According to revPBE+D3(BJ), Si5GeN8 (space group Cc) (-2.4% uniaxial strain along [100], other dimensions held) has a computed band gap of 4.6 eV. According to HSE, monoclinic ordered Sn0.25Ge0.375Si0.375 (space group No. 8) has a computed smallest direct gap of 0.843 eV. At the LDA level, tetragonal lead scandium tantalum oxide (space group No. 123) (remark: doubtful) shows a mean electron mass of 0.42 electron masses. According to HSE, rhombohedral ordered PbS0.5Se0.5 (space group No. 166) (on the lattice of Sn2SSe) (remark: doubtful: the step to a band edge, which was taken from another method's bands, may not hold here) has a computed band gap of 0.2 eV. Experimentally, unstrained PbS0.5Se0.5 (alloy, Fm-3m) has a band gap of 0.33 eV (300 K). At the r²SCAN level, orthorhombic rubidium graphite (space group No. 70) (-2.25% uniaxial strain along [010], other dimensions held) shows an energy relative to the unstrained cell of 13.48 meV/atom and a uniaxial stress, positive in tension of -14.63 GPa. At the SevenNet-0 (machine-learned potential) level, Cs2FI (space group P4/mbm) shows an elastic constant C44 of 2.05 GPa and a Poisson's ratio (Hill average) of 0.334. At the GGA-PBE level, rhombohedral ordered In2S1.5Se1.5 (space group No. 155) (-2.4% biaxial strain in the (10-10) plane) shows a volume of 24 Å³ per atom. According to GFN1-xTB (tight binding), rhombohedral ordered GaAs0.75Sb0.25 (space group No. 160) (-2.4% biaxial strain in the (0001) plane, other dimensions held) has an energy relative to the unstrained cell of 13.01 meV/atom and a mean in-plane stress, positive in tension of -3.626 GPa. At the GGA-PBEsol level, orthorhombic titanium monosilicide (space group No. 65) (-2% uniaxial strain along [001]) shows a computed band gap of 0.0 eV. In experiments on unstrained TiSi (Pnma), the band gap is 0 eV (metallic, no gap). At the GGA-PBE level, hexagonal AuAgCu2In2 intermetallic (space group No. 187) shows a lattice constant a of 4.703 Å, a lattice constant c of 5.664 Å, a density of 10.13 g/cm³ and a mean distance to the nearest neighbour of 2.713 Å. According to GGA-PBE, β-carborundum (+1.5% biaxial strain in the (001) plane, other dimensions held) has a computed band gap of 1.2 eV. Experiment gives unstrained SiC (β (cubic, diamond-type), F-43m) a band gap of 2.2 eV. At the GGA-PBE level, tetragonal carbon dioxide (space group No. 136) (remark: doubtful: it includes the strain energy of another functional's geometry) shows an energy relative to the P6422 structure of 718.3 meV/atom. At the r²SCAN level, tetragonal ordered Hf0.75Zr0.25O2 (space group No. 111) (remark: doubtful: two programs disagree under PBEsol) shows a static permittivity of 94. According to GGA-PBE, hexagonal zinc monosulfide (-3.6% biaxial strain in the (11-20) plane) has a static permittivity of 9. Measurements on unstrained ZnS (sphalerite, F-43m) find a static permittivity of 8.3 (at 10^12 Hz). At the revPBE level, hexagonal tantalum monophosphide (space group No. 187) (on the lattice of MoP) shows a density of states within about 0.2 eV of the Fermi level of 0.152 states/eV per atom and a mean Fermi velocity of 4.518 10⁵ m/s. At the LDA level, a 2D slab of ordered GeS0.5Se0.5 shows a computed smallest direct gap of 1.001 eV. At the GGA-PBE level, monoclinic ordered Na0.5Li0.5IrO2 (space group No. 10) (remark: doubtful) shows a mean electron mass of 1.14 electron masses. At the PBE+U level, orthorhombic chromium(III) tantalate (space group No. 31) (no spin) (remark: doubtful: it includes the strain energy of another functional's geometry) shows an energy relative to the ferromagnetic start of 2901 meV per Cr atom. At the GGA-PBE level, AlSc2N3 (space group C2/m) shows a volume of 10 Å³ per atom. According to GGA-PBEsol, TaAl12 (space group Im-3) has a computed band gap of 0.0 eV. According to SevenNet-0 (machine-learned potential), tetragonal ordered Hf0.5Zr0.5O2 (space group No. 115) (+1.5% biaxial strain in the (001) plane, other dimensions held) has a lowest optical phonon at the zone centre (negative if imaginary) of -37.21 cm⁻¹. At the WC level, trigonal barium magnesium phosphide (BaMg2P2) (space group No. 164) (+1.5% biaxial strain in the (0001) plane) shows a volume of 25 Å³ per atom. According to PET-OMat-S+D3(BJ) (machine-learned potential), orthorhombic ordered CdS0.6Se0.2Te0.2 (space group No. 44) (remark: without LO-TO splitting) has a top optical phonon of 270 cm⁻¹. According to PBE+D3(BJ), monoclinic copper gallium chloride (CuGaCl4) (space group No. 12) has an energy of formation of -0.9 eV per atom. At the optB88-vdW level, trigonal InGa2SbAs2 (space group No. 156) (remark: without LO-TO splitting) shows a top optical phonon of 239 cm⁻¹. According to GGA-PBE, GdYN2 (space group P-6m2) (at 15 GPa) has a net moment of 1.8 μB per atom. At the AM05 level, B2 CoFe (space group No. 221) (remark: doubtful: it includes the strain energy of another functional's geometry) shows an energy relative to the Pmm2 structure of -42.07 meV/atom. According to GGA-PBEsol, CdSiH3F3 (space group Pmmm) has a density of 3.007 g/cm³, a mean distance to the nearest neighbour of 1.735 Å, a lattice constant a of 3.479 Å, a lattice constant b of 3.687 Å, a lattice constant c of 8.633 Å and a mean distance from the Si site to its 6 nearest neighbours of 1.747 Å. At the GGA-PBEsol level, orthorhombic ordered Ge0.25Si0.75 (space group No. 31) (+3% biaxial strain in the (010) plane) shows a lowest optical phonon at the zone centre (negative if imaginary) of 95.43 cm⁻¹. At the BLYP level, tetragonal aluminium orthophosphate (space group No. 113) (remark: doubtful: it includes the strain energy of another functional's geometry) shows an energy of formation of -2.1 eV per atom. In the lab, AlPO4 (phase not stated) shows a formation enthalpy of -1733.8 kJ/mol (single crystal, 298 K). At the GGA-PBE level, trigonal ordered Ga0.5Al2.5N2As (space group No. 156) shows a lattice constant a of 3.399 Å, a lattice constant c of 17.23 Å, a density of 3.954 g/cm³, a mean distance to the nearest neighbour of 2.011 Å, a shortest distance from As to its first shell of neighbours of 2.331 Å and a longest distance from As to its first shell of neighbours of 2.497 Å. According to GGA-PBE, tetragonal tin lead germanide (SnPbGe2) (space group No. 115) has a lattice constant a of 4.474 Å, a lattice constant c of 6.333 Å, a density of 6.171 g/cm³, a mean distance to the nearest neighbour of 2.726 Å, a shortest distance from Sn to its first shell of neighbours of 2.711 Å and a longest distance from Sn to its first shell of neighbours of 2.711 Å.